First-principles data

r2SCAN+U run on CoMnF6 (P-1) finished: modulus of rigidity = 35 GPa, Young's modulus E = 80 GPa
r2SCAN meta-GGA run on Nb2Mn (P4_2/mnm) finished: modulus of rigidity = 82 GPa, Young's modulus E = 207 GPa
r2SCAN meta-GGA run on In6ReO12 (R-3) finished: net magnetization = 0.0 μB per atom
r2SCAN meta-GGA run on MgPd (P4/mmm) finished: cell volume per atom = 16 A^3/atom; vs experiment: MgPd (Pm-3m): volume 15.19 Å³/atom (diffraction)
r2SCAN meta-GGA run on lithium nitrate (LiNO3) (P4_332) finished: modulus of rigidity = 3 GPa, Young's modulus E = 7 GPa
r2SCAN meta-GGA run on TaCo3 (R-3m) finished: maximum local magnetic moment = 0.99 μB, saturation magnetisation μ_0M_s = 0.46 T, modulus of the electron spin polarization P(EF) = 91 %, energy gain of the FM state over the most stable alternative spin configuration = 6 meV per magnetic atom
r2SCAN meta-GGA run on Ni3O4 (Cmmm) finished: density = 5.84 g/cm3, energy above the lowest-energy combination of other phases = 10 meV/atom, cohesive energy (E_coh) = 4.73 eV atom⁻¹
r2SCAN meta-GGA run on Mn4Ga5Al4Si2 (P-1) finished: K0 = 81 GPa
r2SCAN meta-GGA run on Fe3Ir8Ge (P-62m) finished: computed electronic band gap = 0.0 eV
DFT (PBEsol) run on MoCrGe4 (F222) finished: formation energy per atom = 0.0 eV atom⁻¹
r2SCAN+U run on LiMnO2 (Pmmn) finished: maximum local magnetic moment = 3.27 μB, saturation magnetisation μ_0M_s = 0.00 T, energy gain of the FM state over the most stable alternative spin configuration = -93 meV per magnetic atom; vs experiment: ordered moment 3.69 μB (for Mn, at 11 K, by neutron diffraction, on a powder)
r2SCAN meta-GGA run on Mn3GeC (I4/mcm) finished: cell volume per atom = 12 A^3/atom; vs experiment: volume 11.68 Å³/atom (diffraction)
r2SCAN meta-GGA run on Li3In2Se4F (Cm) finished: formation energy per atom = -1.4 eV atom⁻¹
r2SCAN meta-GGA run on SrNi4Si (Pnma) finished: net magnetization = 0.0 μB per atom
r2SCAN meta-GGA run on Zn (I4/mmm) finished: formation energy per atom = 0.0 eV atom⁻¹
r2SCAN meta-GGA run on Nb4Cu3 (P6/mmm) finished: cell volume per atom = 15 A^3/atom
r2SCAN meta-GGA run on Rh3Be2As (P-3m1) finished: K0 = 200 GPa
r2SCAN meta-GGA run on K2Ba2SCl4 (I4/mmm) finished: net magnetization = 0.0 μB per atom
r2SCAN meta-GGA run on LaTiCuSi (Pmmm), no spin finished: formation energy per atom = -0.5 eV atom⁻¹
r2SCAN meta-GGA run on Cs2LiAlF6 (Fm-3m) finished: cell volume per atom = 15 A^3/atom
r2SCAN meta-GGA run on (NO2)2Zr4(NO3)(PO4)2(OH)F10 (P1) finished: density = 2.45 g/cm3, energy above the lowest-energy combination of other phases = 80 meV/atom, cohesive energy (E_coh) = 5.17 eV atom⁻¹
the RPA on formation and cohesion (on r2SCAN's orbitals) run on Co3AlO6 (R3) finished: cohesive energy E_coh from ACFDT-RPA = 4.78 eV atom⁻¹
r2SCAN meta-GGA run on Ba3CaGeN4 (P-1) finished: cell volume per atom = 21 A^3/atom
r2SCAN meta-GGA run on NbVAsP (P2_1/m) finished: formation energy per atom = -0.8 eV atom⁻¹